DFT results

formula; space group; case; functional; remark; average volume per atom [A^3/atom]; measured
MgZn₂S₃; I4̄m2; at 2 GPa; PBEsol; -; 20; -
MgHg2Zn3Te6; P3m1; -3.6% uniaxial strain along [0001]; HSE06; -; 31; -
In₂PSb; I4̄2d; -; LDA; -; 29; -
diphosphorus trisulfide (P₂S₃); P2₁/c; -; PET-OMAD-S+D3(BJ) (machine-learned potential); doubtful: it relaxed to a cell whose proportions differ from the given one's by over 8%; 19; -
Cs₂CaZnAs₂; P4̄m2; -; PET-OMat-S (machine-learned potential); -; 33; -
CrCu₃Te₂Se₂; Cmm2; -; PBEsol; -; 23; -
AuAg₂In; I4/mmm; -; PET-OMAD-S (machine-learned potential); -; 18; -
InAl₂NAs₂; P3m1; -1.5% biaxial strain in the (0001) plane; PBEsol+D3(BJ); -; 19; -
InGaS₂; R3m; -0.5% uniaxial strain along [0001]; HSE06+D3(BJ); -; 23; -
Li2O; P42/mnm; +1.5% uniaxial strain along [100]; PBEsol+D3(BJ); -; 9; unstrained Li2O (Fm-3m): volume = 8.18 Å³/atom (diffraction)
Cd₃ZnS₃Te; R3m; -; PBEsol; -; 25; -
CuPS; Pnma; -; r2SCAN; -; 17; -
Al₃P₂As; Imm2; +1.5% biaxial strain in the (100) plane; mBEEF; -; 22; -
Mg₂Zn₃SSe₄; R3m; -0.8% biaxial strain in the (10-10) plane; r²SCAN+D3(BJ); -; 23; -
WSi3C4; Amm2; -1.5% biaxial strain in the (001) plane; MACE-MPA-0 (machine-learned potential); -; 11; -
Hf4AgCu; P4/mmm; -; MS-B86bl; -; 19; -